First-principles data

TiSi2O6 in Cc; r²SCAN; K0: 12 GPa
scandium titanium carbide Sc2Ti2C3 in C2/m; r²SCAN; V/N: 13.4 Å3/atom
calcium tantalum nitride CaTaN2 in Fd-3m, anion: N; r²SCAN; ΔE_hydrolysis (to NH3): -1.88 eV per H₂O
intermetallic NaCu2Ga3 in P4/nmm; r2SCAN+rVV10; K0: 27 GPa
Tl2GeO3 in P21/c; DD-r2SCANH with spin-orbit coupling; lowest direct band-to-band transition energy minus band gap in DD-r2SCANH: 0.21 eV
sodium trisilicate in C2/c; r²SCAN; D_calc: 3.31 g cm⁻³; energy above the lowest-energy combination of other phases: 62 meV atom⁻¹; cohesive energy Ec: 5.74 eV per atom
ullmannite-type IrSbSe in P213; G0W0 with spin-orbit coupling; computed band gap Eg: 1.66 eV
Mn2Ru3Si in Immm, (010) surface, slab: large; r²SCAN; r2SCAN-calculated nitrogen adsorption energy ΔE_N: -1.06 eV; r2SCAN-calculated oxygen adsorption energy ΔE_O: -0.48 eV; r2SCAN-calculated ΔΔE_ads(N − O): -0.58 eV
AgSbO3 in Pmma, (001) surface; r²SCAN; IP: 4.64 eV
ordered Ba0.875Sr2Ca0.125Fe2N4 in P1; r²SCAN; net spin moment: 0.00 μ_B/atom
InO(NO3) in P21/c, (001) surface; r2SCAN+rVV10; depth of the conduction band minimum below the vacuum level in semilocal DFT: 6.12 eV; IE (semilocal DFT): 8.93 eV
magnesium iron oxide Mg4FeO5 in I4/m; r2SCAN+U; G-modulus: 118 GPa; E-modulus: 286 GPa
lithium lanthanum aluminum telluride Li2LaAlTe4 in I-42m; HSE; computed minimum direct band gap: 1.68 eV; computed SOC-corrected band gap: 1.59 eV
zinc manganese oxide Zn2Mn3O8 in P4_332; r2SCAN+U; formation energy per atom: -1.82 eV per atom
intermetallic Ni5Zn3Ga2 in Cmmm; r²SCAN; net spin moment: 0.00 μ_B/atom
LiTaB3 in R-3m; r2SCAN+rVV10; computed band gap Eg: 0.00 eV
As4 Rb1 Rh1 Ru3 Sr1 in Pmm2; r²SCAN; formation energy per atom: -0.69 eV per atom
Cl5 Gd1 I1 La17 O24 in P1; HSE; computed band gap Eg: 4.08 eV
intermetallic CoNi4 in I4/m; r²SCAN; net spin moment: 0.95 μ_B/atom
Al1 Hf3 Li1 Ni1 Pd2 Sn2 in Imm2; HSE; computed minimum direct band gap: 0.81 eV; computed SOC-corrected band gap: 0.66 eV
radium hafnium telluride RaHfTe3 in Pnma; HSE; computed minimum direct band gap: 0.53 eV
calcium rhodium oxide CaRh2O4 in Cmcm; GGA-PBEsol; V/N: 10.8 Å3/atom; vs lab value: CaRh2O4 (Pnma): volume = 10.48 Å³/atom (diffraction)
SrZrSe3 in Pnma, (001) surface; r²SCAN; specific surface energy: 0.43 J/m^2
lithium calcium ruthenium silicide Li2CaRuSi in P4/nmm; r²SCAN; net spin moment: 0.00 μ_B/atom